With PBEsol, we obtain for HfSiO4 (hafnium silicate) in F-43m, #216 (-1.2% uniaxial deformation along [110]) a lowest optical-branch frequency at the BZ center (negative for an imaginary mode) of 31.15 cm^-1, an average ε_∞ of 2.257 and a zero-frequency electronic refractive index (directional average) of 1.502. When unstrained HfSiO4 (phase not stated) is measured, the electronic permittivity is 3.8. Calculations on cubic cesium lead chloride in Pm-3m, #221 ((001) in-plane biaxial strain of -1%) with r2SCAN yield an E_strain of 1.826 meV atom⁻¹ and an average in-plane stress (tensile positive) of -0.686 GPa. With PBEsol, we obtain for AgCl4Li3 in R3m, #160 a lowest optical-branch frequency at the BZ center (negative for an imaginary mode) of 22.64 cm^-1, an average ε_∞ of 2.875, a zero-frequency electronic refractive index (directional average) of 1.696 and an extraordinary minus ordinary refractive index of -0.007. With rVV10, we obtain for C9H14I6N2O4 in P21, #4 (remark: doubtful) a directionally averaged hole effective mass (harmonic mean) of 3.127 mₑ. Calculations on Ca3Ga4Si2 in C2/m, #12 (+1% uniaxial deformation along [100]) with PET-MAD-S 1.6 (machine-learned potential) yield an average volume per atom of 21.9 Å^3/atom. Calculations on Na3NbO8 in I-42m, #121 with MACE-MPA-0 (machine-learned potential) yield an average volume per atom of 13.5 Å^3/atom. Calculations on α-boron with TPSS yield a theoretical energy gap of 1.52 eV. Experiment gives B (phase not stated) a band gap of 1.5 eV (approximate). With SevenNet-0 (machine-learned potential), we obtain for AgCu4Ir2Ru in R-3m, #166 an enthalpy of formation of 0.31 eV per atom. With r2SCAN, we obtain for Co2Fe2Mn3 in Fmmm, #69 (under 3 GPa) a largest Fe–ligand distance in the first coordination shell of 2.960 angstrom and a volumetric change of -2.115 %. Calculations on FeMn4Ni4Pt in P4mm, #99 with HSE06 yield an enthalpy of formation of -0.36 eV per atom. Calculations on MoPt4Ni3 in I4/mmm with PBEsol yield a theoretical energy gap of 0.00 eV. Calculations on C9Si2Sn in P-4m2, #115 (under uniaxial strain of +3.6% in the [110] direction, other dimensions fixed) with r2SCAN-L (remark: doubtful: the gap is so narrow that the bands may be crossed or inverted) yield a theoretical energy gap of 0.11 eV. Calculations on MoNb2Te6 in C2/m, #12 ((100) in-plane biaxial strain of +1%) with r2SCAN+D3(BJ) yield a largest Nb–ligand distance in the first coordination shell of 3.241 angstrom and a perpendicular strain ε_⊥ along the (100) normal of -0.739 %. Calculations on In3Pd2Y3 in P-62m, #189 with HSE06 yield a mean density of states in a window of roughly ±0.2 eV centred on E_F of 0.499 states/eV per atom. Calculations on Mg3BN3 (magnesium boron nitride) in P4/mmm, #123 (biaxially strained by +2% in the (001) plane, cell otherwise fixed) with r2SCAN yield a theoretical direct gap E_g,dir of 0.737 eV. With r2SCAN, we obtain for Ca3Al3Ge2NbO14 in P321 an enthalpy of formation of -2.98 eV per atom. With MACE-MPA-0 (machine-learned potential), we obtain for As2La2O2PdZn in P-4m2, #115 (remark: without LO-TO splitting) a highest Γ-point phonon frequency of 398 cm^-1. Calculations on BMnPb in P21/m, #11 (moments alternating up-down-up-down) with PBEsol yield a mean nearest-neighbour distance of 2.197 angstrom. Calculations on FeKSe2 in C2/c, #15 with SCAN yield a conduction-band effective mass of 2.62 mₑ. Calculations on CN3Ti2Zr2 in R3m, #160 with r2SCAN yield an average volume per atom of 11.0 Å^3/atom. Calculations on body-centered cubic vanadium ((111) in-plane biaxial strain of -1%) with LDA yield an average volume per atom of 12.5 Å^3/atom. Experiment gives unstrained V (Im-3m) a volume of 13.83 Å³/atom (298 K, diffraction). Calculations on Cd4Si2Sr3 in C2/m, #12 with PET-MAD-S 1.6 (machine-learned potential) yield a lowest optical-branch frequency at the BZ center (negative for an imaginary mode) of 29.57 cm^-1. With rev-vdW-DF2, we obtain for ScICl in P1 (+0.75% biaxial strain in the (001) plane) an average volume per atom of 28.7 Å^3/atom. With PET-OMat-S (machine-learned potential), we obtain for RuZn2Cu4 in R3m an elastic constant C44 of 34.27 GPa, a Poisson's ratio (Voigt–Reuss–Hill average) of 0.345, an isotropic aggregate V_P of 4.692 km s⁻¹, an isotropic aggregate V_S of 2.281 km s⁻¹ and a Θ_D (elastic) of 325.0 K.